Simulation summary

- Hg2ZnTe3 in Imm2, +1.5% biaxial strain in the (010) plane, other dimensions held: LDA strain energy 4.713 meV atom⁻¹, ⟨σ_∥⟩ (tension positive) 1.572 GPa
- spinel FeCr2S4 in Fd-3m, at 8 GPa: GGA-PBE a-axis length 9.620 Å, volumetric mass density 4.299 g/cm3, average nearest-neighbor distance 2.236 Å, min. S–1NN distance 2.193 Å, distance from sulfur to the furthest atom in its first coordination sphere 2.343 Å, volume strain ε_V -8.134 % [measured: FeCr2S4 (daubréelite, Fd-3m) at ambient pressure: density 3.866 g/cm³ (X-ray density); FeCr2S4 (spinel, Fd-3m) at ambient pressure: a = 9.998 Å]
- Fe3Sn in Fm-3m: rSCAN total magnetic moment per atom 1.89 μB/atom [measured: Fe3Sn (P63/mmc): saturation moment per atom 1.7 μB (single crystal, 2 K, SQUID magnetometry)]
- NbCuCo2 in P4/mmm: GGA-PBE formation energy from the elements -0.07 eV atom⁻¹